Calculated properties

orthorhombic cesium permanganate (space group Pnma) by HSE06 => lattice constant a 10.12 Å, lattice constant b 5.971 Å, lattice constant c 8.102 Å; vs observed: a = 10.063, b = 5.801, c = 7.944 Å (diffraction, on the paper's own axes)